* KNdP4O12 (P21): r2SCAN0 mean atomic volume 13.6 Å³ per atom; vs experiment: volume = 13.72 Å³/atom (diffraction)
* MgVCrCuZnSn (Cm): r²SCAN mean atomic volume 16.0 Å³ per atom
* tetragonal Mn3Ge5 (P-4n2, tetragonal): r²SCAN mean atomic volume 15.1 Å³ per atom
* triclinic W2MoO7 (P-1, triclinic): r2SCAN+U+rVV10 mean atomic volume 11.7 Å³ per atom
* orthorhombic GdIrO3 (Imm2, orthorhombic): r²SCAN mean atomic volume 12.9 Å³ per atom
* cubic Sc16RuGa6Al8Si (Fm-3m, cubic): r²SCAN mean atomic volume 18.6 Å³ per atom
* CoZrRuO6 (P2/m): r2SCAN+U mean atomic volume 10.8 Å³ per atom
* trigonal MnZn2P2 (P-3m1, trigonal): r2SCAN+rVV10 mean atomic volume 16.6 Å³ per atom